With r²SCAN, we obtain for C14 Laves phase Re2Y a density of states within about 0.4 eV of the Fermi level of 0.685 states/eV per atom. Calculations on a (100) slab of O2Si (slab thickness of about 10 Å) with PBE yield a theoretical smallest direct gap of 4.533 eV. Calculations on ordered HgS0.8Te0.2 (space group No. 119) with PET-MAD-S 1.6 (machine-learned potential) yield an elastic constant C44 of 19.20 GPa and a Poisson's ratio (Hill average) of 0.381. In experiments on undoped Cl6Cs2LiY (Fm-3m), the band gap is 7.5 eV (estimate from optical spectroscopy). With LDA, we obtain for substitutional Rb on the Cs site in elpasolite Cl6Cs2LiY (1-in-8 replacement) a theoretical widest gap near the Fermi level of 4.633 eV and a theoretical gap between filled and empty levels of 4.633 eV. Calculations on AlGaO6Sc2 (space group No. 146) with MACE-MPA-0+D3(BJ) (machine-learned potential) yield a volume of 10.4 Å³/atom. In the lab, bulk O2Zr (monoclinic, P21/c) shows a smallest direct gap of 5.3 eV (electron energy loss spectroscopy). With HSE06@PBE, we obtain for a (010)-oriented surface of monoclinic O2Zr (space group No. 14) (slab thickness = 5.2 Å) a theoretical smallest direct gap of 3.691 eV. Calculations on Ge2Pt6Si (space group No. 174) with PET-OMAD-S (machine-learned potential) yield a volume of 14.9 Å³/atom. Calculations on a neutral vacant Sn site in Cd2GeO6Sn (space group No. 146) (40-atom simulation cell, with respect to the elemental phases) with PBE yield a defect formation energy of 8.79 eV. When the (111) surface of Pd (Fm-3m) is measured, the work function is 5.67 eV ((111) face, from a review of measurements). Calculations on a (111)-oriented surface of face-centered cubic Pd (slab thickness = 11.2 Å) with r²SCAN yield a work function of 5.21 eV. With PBEsol, we obtain for the (001) surface of CaSeO4 (space group I41/a) (5.8 Å film) an electron affinity of 3.87 eV. Calculations on a neutral Se vacancy (site 3 of 4) in HfZrSn2S4Se4 (space group P3m1) (36-atom cell, from the pure elements) with LDA (remark: doubtful: it includes the strain energy of another functional's geometry) yield a defect formation energy of 1.26 eV. With r²SCAN, we obtain for substitutional O on the N site (next to 5 Nb and 1 Ti) in CN2Nb2Ti (space group No. 107) (doped with 10% oxygen) a density of states within about 0.4 eV of the Fermi level of 0.403 states/eV per atom.